Simulation summary

sulphotsumoite (Bi₃Te₂S); r2SCAN+rVV10; formation enthalpy: -0.23 eV/atom
tungsten dichloride dioxide (Fmm2), NSP calculation; r2SCAN+rVV10; mean atomic volume: 20.6 Å^3/atom
alpha-titanium(III) oxide, NSP calculation; r2SCAN+U; crystallographic density Dx: 4.58 g/cm^3; vs lab value: Ti2O3 (hexagonal, R-3c): density 4.6 g/cm³ (theoretical density)
AuIn₂ intermetallic (Fmm2); DFT-r2SCAN; crystallographic density Dx: 9.52 g/cm^3; cohesive energy: 2.91 eV/atom; electronic density of states at the Fermi level N(EF): 0.361 per eV per atom; vs lab value: AuIn2 (Fm-3m): density 10.3 g/cm³
Fe3Mo2O10 (P-1); r2SCAN+U; formation enthalpy: -1.76 eV/atom
sodium lanthanum tantalum oxide NaLaTa₂O₇ (I4̄m2); DFT-HSE06; mean atomic volume: 14.7 Å^3/atom
cadmium hydroxide (Cmc2₁); r2SCAN+D4; magnetization M: 0.00 Bohr magnetons per atom
Mn3Ni8Cu2Ga3 (Pmmm); DFT-r2SCAN; magnetization M: 0.90 Bohr magnetons per atom
hexagonal Rb₃Bi (P6₃/mmc); r2SCAN+rVV10; mean atomic volume: 50.3 Å^3/atom
CsLiHfO3 (Cmcm); G0W0 with spin-orbit coupling; calculated band gap: 6.90 eV
Li2CaGe (F-43m); DFT-r2SCAN; mean atomic volume: 20.1 Å^3/atom
Ra(PF₆)₂ (P4̄m2); r2SCAN+rVV10; calculated smallest direct gap: 8.36 eV
Tl₃Fe₂Br₂Cl₇ (C2/m); r2SCAN+U+rVV10; formation enthalpy: -1.06 eV/atom
Rb2Gd4Pd2O9 (C2/m); DFT-r2SCAN; mean atomic volume: 15.5 Å^3/atom
Li₈GdCu intermetallic (P4mm); DFT-r2SCAN; max. atomic moment: 7.31 Bohr magnetons; magnetization: 0.02 T; abs(P(EF)): 5 %
CrCo₄Al₃ intermetallic (Im3̄m); DFT-PBE; mean atomic volume: 11.6 Å^3/atom
zinc blende copper(I) chloride (F4̄3m); DFT-HSE06; calculated smallest direct gap: 2.41 eV; vs lab value: band gap 3.3 eV
CuZn2AlTe4 (I-42m); DFT-r2SCAN; crystallographic density Dx: 5.43 g/cm^3; energy relative to the most stable decomposition products: 0 meV atom⁻¹; cohesive energy: 2.94 eV/atom
monoclinic beta-lithium iron(III) oxide; r2SCAN+U; formation enthalpy: -1.94 eV/atom; vs lab value: LiFeO2 (alloy, Fm-3m): formation enthalpy -1.945 eV/atom (solution calorimetry)
potassium silver cobalt fluoride K₂AgCoF₆ (C2/m); r2SCAN+U; magnetization M: 0.00 Bohr magnetons per atom
pyrochlore-type lanthanum zirconate; DFT-r2SCAN; crystallographic density Dx: 6.01 g/cm^3; energy relative to the most stable decomposition products: -57 meV atom⁻¹; cohesive energy: 7.36 eV/atom; vs lab value: density 5940 kg/m³, or 5.94 g/cm³
potassium nickel beryllium arsenide KNi₄Be₂As₂ (P4/mmm); DFT-r2SCAN; elastic shear modulus: 44 GPa; Young's modulus E: 110 GPa
lithium gold iodide LiAuI₄ (P2₁/m); r2SCAN+D4; calculated band gap: 0.49 eV
LaCoNiP2 (I-4m2); DFT-r2SCAN; bulk modulus: 120 GPa